rock-salt LaN in Fm3̄m / BEEF-vdW / longitudinal sound velocity 5.56 km/s / speed of sound (shear) 3.12 km/s / θ_D 388 K; vs experiment: Debye temperature = 300 K (calorimetric)
CeMoO4Cl in Pc / LDA / ΔH_f -2.74 eV per atom
ordered Mg₀.₇₅Cd₀.₂₅ in P6₃/mmc / PBEsol / cell parameter a 6.274 Å / length of lattice vector c 4.962 Å; vs experiment: a = 6.26, c = 5.07 Å (DO19)
rock-salt VO in Fm-3m / HSE06+D3 / calculated direct band gap 3.47 eV
B2 TiCo in Pm3̄m / MS2 / magnetic moment per atom 0.46 Bohr magnetons per atom
hexagonal close-packed Tm / OFR2 / longitudinal sound velocity 3.10 km/s / speed of sound (shear) 1.86 km/s / θ_D 198 K; vs experiment: longitudinal speed of sound = 3.009 km/s (293 K), transverse speed of sound = 1.809 km/s (293 K), Debye temperature = 200 K (compiled low-temperature limit)
cubic BaSnO3 in Pm-3m / r²SCAN0 / cell volume per atom 13.8 Å^3/atom; vs experiment: volume = 13.87 Å³/atom (diffraction)
NaCl-type NaBr / MS2 (remark: without LO-TO splitting) / highest-frequency Γ mode without LO–TO splitting 140 1/cm; vs experiment: NaBr (Fm-3m): highest zone-centre phonon = 135 cm⁻¹ (film, far-infrared transmission)
rock-salt BaO in Fm-3m / r2SCAN / cell volume per atom 21.3 Å^3/atom
orthorhombic ZnGeN2 in Pna21 / PBE / cell volume per atom 11.7 Å^3/atom; vs experiment: volume = 11.40 Å³/atom (diffraction)
Zn3In2S6 in P3m1 / HSE06+D3 / cell volume per atom 20.9 Å^3/atom; vs experiment: volume = 22.29 Å³/atom (diffraction)
Cr2SiO4 in Fddd / r²SCAN+D3 (remark: D3 may have made this false) / spin contribution to the Cr magnetic moment 2.87 μ_B
rhombohedral Cs₄PbBr₆ / RPBE / cell volume per atom 51.0 Å^3/atom; vs experiment: volume = 42.74 Å³/atom (293 K, diffraction)
corundum-type Ti2O3 in R-3c / revPBE+D3 / spin contribution to the Ti magnetic moment 0.00 μ_B
AuI in P4₂/ncm / r²SCAN-L / cell volume per atom 35.3 Å^3/atom; vs experiment: volume = 32.48 Å³/atom (diffraction)
rock-salt RbBr in Fm-3m / HSE06 / calculated E_gap 5.38 eV; vs experiment: band gap = 7.5 eV (at an uncertain temperature)
7M-Ca₂Ta₂O₇ / HSE06+D3 / cell parameter a 12.627 Å / cell length b 7.325 Å / length of lattice vector c 42.120 Å / β angle 95.68 degrees
BaCuTeF in P4/nmm / B3LYP / cell parameter a 4.498 Å / length of lattice vector c 9.714 Å; vs experiment: a = 4.43, c = 9.371 Å (cell quoted from ICSD entry 245624)
NiSO₄·H₂O in C2/c / PBE0 / calculated direct band gap 6.41 eV
Cr₅Si₃ in I4/mcm / HSEsol / spin contribution to the Cr magnetic moment 3.10 μ_B / spin contribution to the Si magnetic moment 0.02 μ_B
ilmenite CoTiO₃ / vdW-DF-cx / cell volume per atom 10.0 Å^3/atom; vs experiment: volume = 10.27 Å³/atom (diffraction)
NiTa2O6 in P42/mnm / HSEsol / cell parameter a 4.692 Å / length of lattice vector c 9.034 Å; vs experiment: a = 4.722, c = 9.15 Å (trirutile)
LaOs2 in P63/mmc / LAK (remark: in its own antiferromagnetic order) / magnetic moment per atom 0.00 Bohr magnetons per atom
Sm₂O₃ in C2/m / r²SCAN+rVV10 / cell parameter a 14.137 Å / cell length b 3.609 Å / length of lattice vector c 8.827 Å / β angle 99.72 degrees; vs experiment: a = 14.16, b = 3.621, c = 8.84 Å (powder X-ray diffraction, on the paper's own axes)